Computed values

DFT-r2SCAN predicts that TiVCd (I4mm) has a density of states N(E) averaged over approximately EF ± 0.2 eV of 0.950 states/eV per atom and an average band velocity magnitude at EF of 2.585 10⁵ m/s.
DFT-PBE predicts that HAuO2 (Pmn21) (remark: doubtful: the cell's symmetry or starting geometry may have kept it from a lower structure) has a calculated electronic band gap of 0.00 eV.
DFT-PBEsol gives fcc Co a C12 of 184.6 GPa, a C44 of 157.6 GPa, a maximum local spin moment of 1.631 Bohr magnetons, a Poisson's ratio (Voigt–Reuss–Hill average) of 0.290, a speed of sound (longitudinal, polycrystalline) of 6.336 km s⁻¹ and a transverse sound velocity vt of the polycrystalline aggregate of 3.444 km s⁻¹. As measured, it has a C12 of 160 GPa (298 K), a C44 of 92 GPa (298 K) and a Poisson's ratio of 0.337 (β (fcc), 298 K). As measured, Co (P63/mmc) has a transverse speed of sound of 3.049 km/s (298 K). As measured, Co (cubic close-packed (fcc), nanocrystalline, Fm-3m) has an ordered moment of 1.8 μB (film, 21.6 nm, for Co, 300 K, SQUID magnetometry). As measured, Co (hcp, P63/mmc) has a longitudinal speed of sound of 5730 m/s (293 K).
DFT-r2SCAN gives rock-salt CsF (Fm-3m) (+1% biaxial strain in the (001) plane) (remark: without LO-TO splitting) a highest-frequency Γ mode without LO–TO splitting of 134 cm^-1. Experimentally, CsF (Fm-3m) has a highest zone-centre phonon of 127 cm⁻¹ (film, far-infrared transmission).
vdW-DF-cx predicts that rhombohedral BaTiO3 (ε_biax = -1.2% in the (0001) plane) has a hole effective mass mh* harmonically averaged over directions of 1.124 mₑ, an elastic strain energy of 4.063 meV atom⁻¹ and a ⟨σ∥⟩ (tension positive) of -4.475 GPa.
SevenNet-0+D3(BJ) (machine-learned potential) gives Cs2CdS2O6 (R-3m) an average volume per atom of 17.3 Å3/atom.
DFT-r2SCAN predicts that RuNi3Si8 (P4/mmm) has an average volume per atom of 13.4 Å3/atom.
DFT-PBE gives ReB4 (Immm) an average volume per atom of 8.4 Å3/atom.
DFT-PBEsol gives SiSn (Cm) a formation energy of 0.13 eV atom⁻¹.
HSE06@PBE predicts that Mg2ZnO3 (P-3m1) (-1.2% biaxial strain in the (0001) plane) has a calculated electronic band gap of 5.37 eV.
DFT-PBE gives Ag5CuSn2 (Pmm2) (+1% axial strain in the [010] direction) an average volume per atom of 18.7 Å3/atom.
optB88-vdW gives B1 PbTe (+2% axial strain in the [001] direction) a calculated electronic band gap of 0.89 eV. In experiments on unstrained PbTe (Fm-3m), the band gap is 0.32 eV (298 K).